1. Mg4GeSiO8 (P3m1): LDA (remark: doubtful: it includes the strain energy of another functional's geometry) formation energy per atom -2.91 eV/atom
2. hafnium zirconium sulfide (HfZrS4) (P-4m2): PET-OMAD-S (machine-learned potential) formation energy per atom -1.38 eV/atom
3. Zr3Si5C8 (P-4): GGA-PBE (remark: doubtful: it includes the strain energy of another functional's geometry) formation energy per atom -0.03 eV/atom
4. indium monotelluride (Fm-3m): GGA-PBE formation energy per atom -0.30 eV/atom [experimental value: InTe (I4/mcm): formation enthalpy = -71.2 kJ/mol (298.15 K, direct synthesis in a calorimetric bomb)]
5. scandium bismuth iron oxide (ScBiFe2O6) (R3): PW91 (remark: doubtful: it includes the strain energy of another functional's geometry) formation energy per atom -1.72 eV/atom
6. BST50 (P4mm): MACE-MPA-0 (machine-learned potential) formation energy per atom -3.26 eV/atom
7. Fe3Co4Ni5 intermetallic (P2/m): MACE-MPA-0 (machine-learned potential) formation energy per atom -0.04 eV/atom
8. silver gold rhenium oxide (AgAuRe2O8) (I-4): LDA (remark: doubtful: it includes the strain energy of another functional's geometry) formation energy per atom -1.27 eV/atom